Simulation summary

| Compound | Symmetry | System | observed | Functional | Remark | Result |
|---|---|---|---|---|---|---|
| CaMnFeP2 | I-4m2 | - | - | AM05 | - | net spin moment 0.1 Bohr magnetons per atom |
| ordered Mg<sub>0.5</sub>Cd<sub>0.5</sub>Se | R3m | - | - | r2SCAN | - | calculated lowest direct bandgap 1.863 eV |
| Sn2GeSi5 | Cm | +0.8% uniaxial strain along [001] | - | PBE | - | V/N 24 Å3/atom |
| Hg<sub>2</sub>MgTe<sub>3</sub> (mercury magnesium telluride) | Imm2 | - | - | PBE | - | heat of formation -0.4 eV atom⁻¹ |
| CsSn<sub>2</sub>Br<sub>5</sub> (cesium tin bromide) | I4/mcm | - | - | PBE | - | heat of formation -1.2 eV atom⁻¹ |
| Y<sub>2</sub>Sc<sub>2</sub>InN<sub>5</sub> (yttrium scandium indium nitride) | I4/mmm | -1.6% (001) biaxial strain | - | PBEsol | - | strain energy E<sub>s</sub> 8.164 meV/atom; average in-plane stress (tensile positive) -6.507 GPa |
| NbTa | R-3m | on the lattice of NbMo | - | PBEsol | - | near-Fermi-level density of states (DOS, window half-width ≈ 0.2 eV) 1.159 states/eV per atom |
| ordered InSe<sub>0.5</sub>S<sub>0.5</sub> | P3m1 | P3m1 configuration, 17% heteroatomic pairs | - | PET-OMat-S+D3(BJ) (machine-learned potential) | - | V/N 28 Å3/atom |
| TiNbSi<sub>4</sub> (titanium niobium silicide) | F222 | under uniaxial strain of -1.6% in the [100] direction | - | PBE | - | calculated energy band gap 0.0 eV |
| SiGe3O8 | C2 | -2.4% biaxial strain in the (010) plane, other dimensions held | - | GLLB-SC | - | effective mass of electrons 0.57 m0 |
| B3 aluminum antimonide | - | - | smallest direct gap = 2.22 eV (300 K, optical) | GW (G₀W₀@PBE) | - | calculated lowest direct bandgap 2.164 eV |
| ordered Hf<sub>0.25</sub>Zr<sub>0.5</sub>Ti<sub>0.25</sub>Si | Pmm2 | - | - | r2SCAN+rVV10 | - | V/N 17 Å3/atom |
| TiVS<sub>2</sub>Te<sub>2</sub> | P3m1 | - | - | LDA | - | net spin moment 0.0 Bohr magnetons per atom |
| Rb<sub>2</sub>Zn<sub>3</sub>GeAs<sub>4</sub> | C222 | -1% (001) biaxial strain | - | PBEsol | - | calculated energy band gap 0.0 eV |
| wurtzite Si<sub>0.5</sub>Ge<sub>0.5</sub> | - | under uniaxial strain of +1% in the [1-100] direction | Si0.5Ge0.5 (diamond-type random alloy, Fd-3m): highest zone-centre phonon = 490 cm⁻¹ (film, 300 K, Raman scattering) | Tersoff (force field) | without LO-TO splitting | highest Γ-point phonon frequency 445 cm^-1 |
| ordered GaP<sub>0.8</sub>As<sub>0.2</sub> | R3m | - | - | PET-MAD-S 1.6+D3(BJ) (machine-learned potential) | without LO-TO splitting | highest Γ-point phonon frequency 386 cm^-1 |